Simulation summary

rocksalt lead monoselenide (Fm-3m), (001) plane strained biaxially by -0.8% by GGA-PBE → volume 29.5 Å³/atom [lab value: unstrained PbSe (Fm-3m): volume = 28.71 Å³/atom (diffraction)]
ordered PdSi0.25Ge0.75 (Pm) by rSCAN (remark: doubtful: it includes the strain energy of another functional's geometry) → formation energy -0.44 eV/atom
ordered PbS0.2Te0.8 (R3m) by GGA-PBE → formation energy -0.28 eV/atom
ordered ZnSn0.5Si0.25Ge0.25O3 (R3), under 2.5 GPa pressure by GGA-PBE → lattice constant a 5.149 Å, lattice constant c 27.05 Å, density 6.350 g/cm³, mean distance to the nearest neighbour 1.916 Å, shortest distance from Zn to its first shell of neighbours 1.978 Å, longest distance from Zn to its first shell of neighbours 2.017 Å
Al6P3As2Sb (C2), sheared by +1.2% between the [010] and [001] axes by GGA-PBEsol → mean distance to the nearest neighbour 2.418 Å, shortest distance from P to its first shell of neighbours 2.382 Å, longest distance from P to its first shell of neighbours 2.417 Å
Sr2ZrSnO6 (P4/mmm), at 6 GPa by GGA-PBE → lattice constant a 4.103 Å, lattice constant c 8.143 Å, density 5.827 g/cm³, mean distance to the nearest neighbour 2.204 Å, shortest distance from Sn to its first shell of neighbours 2.015 Å, longest distance from Sn to its first shell of neighbours 2.052 Å
LuOs3B2 (P6/mmm), (10-10) plane strained biaxially by +1.6% by GGA-PBEsol → density of states within about 0.2 eV of the Fermi level 0.527 states/eV per atom, energy relative to the unstrained cell 9.135 meV/atom, mean in-plane stress, positive in tension 6.854 GPa
FeB-type titanium monosilicide by AM05 → density of states within about 0.2 eV of the Fermi level 0.295 states/eV per atom
HfSnSe4 (P-3m1) by PBE+D3(BJ) → shear modulus (Hill average) 22.26 GPa, Young's modulus (Hill average) 55.14 GPa, elastic constant C11 113.3 GPa, elastic constant C12 26.03 GPa, elastic constant C13 11.29 GPa
NaNbSeS (P-6m2), -0.75% uniaxial strain along [0001] by DFT-LDA → mean transverse strain 0.159 %
AlB2-type titanium diboride, under 8 GPa pressure by GGA-PBEsol → lowest optical phonon at the zone centre (negative if imaginary) 547.2 cm⁻¹
K3InCl6 (Fm-3m), under 1.5 GPa pressure by r²SCAN → calculated smallest direct gap 4.636 eV
PbBi2ZrO6 (R3), R3 ordered phase, 100% dissimilar pairs by HSE → calculated band gap 3.12 eV
Ni3Ga2Sb2 (C2/m), uniaxially strained by +3% along [100] by GGA-PBE → longest distance from Ga to its first shell of neighbours 2.490 Å, mean transverse strain -0.747 %
Na3AsSe3 (P2_13), (001) plane strained biaxially by +2.4% by DFT-LDA (remark: doubtful) → hole mass (harmonic mean over directions) 2.070 m_e
AlBNSb (P-6m2) by vdW-DF-C09 → calculated band gap 0.00 eV
Pb2SSe, sheet, +1% uniaxial strain along a shortest lattice vector by GGA-PBEsol (remark: doubtful) → ionization potential 4.39 eV
CaPbZr2O6 (Pmm2) by r²SCAN → lattice constant a 4.068 Å, lattice constant b 8.186 Å, lattice constant c 4.322 Å, density 6.065 g/cm³, mean distance to the nearest neighbour 2.109 Å
In2PSb (R-3m) by rSCAN (remark: doubtful: it includes the strain energy of another functional's geometry) → formation energy -0.05 eV/atom
hexagonal boron nitride, uniaxially strained by +1.5% along [1-100] by GGA-PBEsol → calculated smallest direct gap 3.409 eV [lab value: BN (hexagonal layered, P63/mmc): smallest direct gap = 6.36 eV (film, 300 K, photocurrent excitation spectroscopy)]
zircon-type lutetium vanadate, uniaxially strained by +4.5% along [001] by HSEsol → calculated band gap 4.21 eV [lab value: unstrained LuVO4 (I41/amd): band gap = 3.87 eV (luminescence excitation spectra)]
Ti2CN (P4/mmm) by r²SCAN → volume 9.8 Å³/atom
L12 Pt3Fe by GGA-PBEsol (remark: not the ground state) → density of states within about 0.2 eV of the Fermi level 1.173 states/eV per atom, spin polarisation near the Fermi level -37.38 %, shear modulus (Hill average) 92.92 GPa, Young's modulus (Hill average) 248.7 GPa, elastic constant C12 211.7 GPa, elastic constant C44 115.6 GPa
Ni4FeRu3 (R-3m), under 7.5 GPa pressure by GGA-PBEsol → calculated band gap 0.00 eV
ordered Sn0.25Ge0.75 (P6_3mc), (0001) in-plane biaxial strain of +1%, no out-of-plane cell relaxation by r²SCAN → energy relative to the unstrained cell 2.257 meV/atom, mean in-plane stress, positive in tension 1.376 GPa
CoAg2 (Fm-3m) by optB86b-vdW → calculated band gap 0.00 eV
wurtzite SiGe (P63mc) by GFN1-xTB (tight binding) → shear modulus (Hill average) 38.04 GPa, Young's modulus (Hill average) 97.73 GPa, energy relative to the P3m1 structure 9.00 meV/atom
ordered Na0.5Li0.5CoO2 (Pmm2), uniaxially strained by -1.6% along [001] by GGA-PBE (remark: doubtful) → density of states within about 0.2 eV of the Fermi level 0.420 states/eV per atom
rutile (titanium(IV) oxide), under 4.5 GPa pressure by mBJ → hole mass (harmonic mean over directions) 2.506 m_e [lab value: TiO2 (anatase, I41/amd) at ambient pressure: hole mass = 0.8 m_e (298 K)]
zinc(II) sulfide (P6_3mc) by GGA-PBEsol → lattice constant a 3.788 Å, lattice constant c 49.52 Å, density 4.206 g/cm³, mean distance to the nearest neighbour 2.320 Å, shortest distance from S to its first shell of neighbours 2.319 Å, longest distance from S to its first shell of neighbours 2.325 Å [lab value: a = 3.82, c = 50.08 Å (16-layer polytype, diffraction); ZnS (wurtzite 2H, P63mc): density = 4.09 g/cm³ (X-ray density)]
GST225 (P-1), P-1 ordered phase, 61% dissimilar pairs by r²SCAN+rVV10 (remark: doubtful: it includes the strain energy of another functional's geometry) → formation energy -0.04 eV/atom [lab value: Ge2Sb2Te5 (layered tetradymite-like, P-3m1): formation enthalpy = -96.16 kJ/mol (298 K, silver-saturated, extrapolated from 455-505 K, EMF of galvanic cells)]
NaKTaNbO6 (R3) by DFT-LDA → bulk modulus 139 GPa